1. SnSSe (space group P3m1): HSE06@PBE theoretical energy gap 1.21 eV [experiment: SnSSe (alloy, P-3m1): band gap = 1.59 eV (nanostructure, diffuse reflectance)]